First-principles data

r2SCAN+D3(BJ) run on Mg3P2 (space group P-3m1) finished: θD from elastic constants = 472.0 K
r2SCAN+SOC run on HfGeSi (space group Fdd2, orthorhombic) (remark: doubtful: it includes the strain energy of another functional's geometry) finished: formation enthalpy = -0.4 eV atom⁻¹
HSE06@PBE run on Ag2Ta8O21 (space group C2/m, monoclinic) finished: theoretical Eg = 4.2 eV
SevenNet-0 (machine-learned potential) run on TiNbCoAl3 (space group Amm2, orthorhombic) (remark: doubtful: it relaxed to a cell whose proportions differ from the given one's by over 8%) finished: mean atomic volume = 15 Å^3/atom
DFT (PBE) run on La3Cr2Ga7 (space group Cmmm, orthorhombic) finished: formation enthalpy = -0.3 eV atom⁻¹
AM05 run on WC-type TaN (remark: doubtful: it includes the strain energy of another functional's geometry) finished: formation enthalpy = -1.5 eV atom⁻¹ [expt.: TaN (phase not stated): formation enthalpy -58.2 kcal/mol, or -1.26 eV/atom (298 K)]
GFN1-xTB (tight binding) run on WMoS2Se2 (space group P3m1, trigonal), +1% (0001) biaxial strain finished: theoretical min. direct gap = 0.544 eV [expt.: WMoS2Se2 (alloy, P63/mmc): optical gap 1.74 eV (nanostructure, UV-Vis absorbance)]
DFT (PBEsol) run on NaCrO2 (space group C2/m, monoclinic), +3% (001) biaxial strain finished: hole conductivity effective mass (directional harmonic mean) = 2.417 mₑ, largest atomic spin magnetic moment = 2.731 Bohr magnetons, strain energy = 15.65 meV/atom, average in-plane stress (σxx + σyy)/2 (tensile > 0) = 8.380 GPa
B3LYP run on rutile TiO2 (space group P42/mnm), +1.5% biaxial strain in the (001) plane, other dimensions held finished: theoretical min. direct gap = 3.626 eV [expt.: unstrained TiO2 (rutile, P42/mnm): smallest direct gap 3.2 eV]
DFT (PBE) run on ScNbO4 (space group P-4m2, tetragonal) finished: calculated density = 5.187 g/cc, average nearest-neighbor distance = 2.009 angstrom, a-axis lattice constant = 3.507 angstrom, unit cell dimension c = 5.255 angstrom, mean distance d_avg of the 4 nearest atoms from the Sc site = 2.050 angstrom
DFT (PBE) run on InCuO (space group Aem2), -3% uniaxial strain along [100] finished: a-axis lattice constant = 10.26 angstrom, unit-cell edge length b = 6.629 angstrom, unit cell dimension c = 6.280 angstrom, calculated density = 6.047 g/cc, average nearest-neighbor distance = 2.015 angstrom, minimum first-shell coordination distance d_min of In = 2.154 angstrom
DFT (PBE) run on ZrSi4C5 (space group R3m, rhombohedral) finished: hole conductivity effective mass (directional harmonic mean) = 0.361 mₑ
DFT (PBEsol) run on CeO2 (space group P42/mnm) finished: theoretical Eg = 2.2 eV [expt.: CeO2 (Fm-3m): band gap 3.19 eV]
optB88-vdW run on SnWS2Se2 (space group P2/m, monoclinic), at a pressure of 2 GPa finished: mean atomic volume = 22 Å^3/atom
PET-OMat-S (machine-learned potential) run on Au4PbGeP4 (space group Amm2, orthorhombic) finished: lowest zone-center optical phonon frequency (negative if imaginary) = -26.54 cm-1
DFT (PBEsol) run on delta-TiN, [001] axis strained uniaxially by +1.6% finished: density of states within about 0.2 eV of the Fermi energy = 0.410 states/eV per atom, Fermi velocity averaged over the Fermi surface = 7.204 10⁵ m/s, strain energy = 4.381 meV/atom, uniaxial tensile stress (negative in compression) = 9.149 GPa
WC run on Pt5Ir3Si8 (space group Pm, monoclinic), at a pressure of 4.5 GPa finished: density of states within about 0.4 eV of the Fermi energy = 0.187 states/eV per atom
DFT (LDA) run on MgPb4Se3Te2 (space group Cm, monoclinic) finished: theoretical min. direct gap = 0.915 eV
PBE+D3(BJ) run on InGaSeTe (space group R3m, rhombohedral) finished: mean atomic volume = 30 Å^3/atom
DFT (PBEsol) run on NbRu (space group R-3m, rhombohedral) finished: density of states within about 0.2 eV of the Fermi energy = 1.243 states/eV per atom, Fermi velocity averaged over the Fermi surface = 4.317 10⁵ m/s, E − E(CsCl-type) = 223.4 meV/atom
DFT (PBE) run on Pt3Cd3SnSb (space group Pm, monoclinic), -2% (100) biaxial strain finished: a-axis lattice constant = 6.840 angstrom, unit-cell edge length b = 3.713 angstrom, unit cell dimension c = 6.626 angstrom, calculated density = 11.48 g/cc, average nearest-neighbor distance = 2.721 angstrom, minimum first-shell coordination distance d_min of Sn = 2.630 angstrom
DFT (PBE) run on θ-Al2O3, -1.6% (001) biaxial strain finished: electron effective mass m* = 0.38 mₑ
MACE-MPA-0+D3(BJ) (machine-learned potential) run on Y2Sc4InN7 (space group I4mm, tetragonal) finished: lowest zone-center optical phonon frequency (negative if imaginary) = 86.19 cm-1
MEAM (force field) run on PtNi2 (space group Cmmm) finished: relative energy vs. I4/mmm ordering = -78.37 meV/atom
PW91 run on MgCuAl4O8 (space group F-43m, cubic) finished: largest atomic spin magnetic moment = 0.603 Bohr magnetons
DFT (r2SCAN) run on Fe2SSe, sheet, uniaxial strain εxx = -1.5%, x ∥ shortest lattice vector (remark: doubtful: the k-mesh, or the interpolation on it, may be too coarse) finished: workfunction = 4.6 eV
AM05 run on 2H-SiC (space group P63mc), +1.2% biaxial strain in the (10-10) plane finished: hole conductivity effective mass (directional harmonic mean) = 0.680 mₑ, strain energy = 5.086 meV/atom, average in-plane stress (σxx + σyy)/2 (tensile > 0) = 6.343 GPa [expt.: unstrained SiC (phase not stated): hole mass 1 m_e]
LAK run on HfZr3C4 (space group Pm-3m, cubic), +2% [111] uniaxial strain, lateral dimensions fixed finished: density of states within about 0.2 eV of the Fermi energy = 0.097 states/eV per atom
MS2 run on BiRuFe2O6 (space group R3, rhombohedral) finished: density of states within about 0.2 eV of the Fermi energy = 0.765 states/eV per atom, spin polarisation of the electronic states near the Fermi level = -11.57 %, largest atomic spin magnetic moment = 2.408 Bohr magnetons
SevenNet-0 (machine-learned potential) run on WMoO6 (space group P21/m), -1% biaxial strain in the (001) plane finished: strain energy = 1.903 meV/atom, average in-plane stress (σxx + σyy)/2 (tensile > 0) = -2.145 GPa
DFT (PBEsol) run on Sr2HfNbO6 (space group P4/mmm, tetragonal) finished: mean atomic volume = 13 Å^3/atom
DFT (LDA) run on TiW2NbC4 (space group Pmm2, orthorhombic), at a pressure of 15 GPa finished: theoretical Eg = 0.0 eV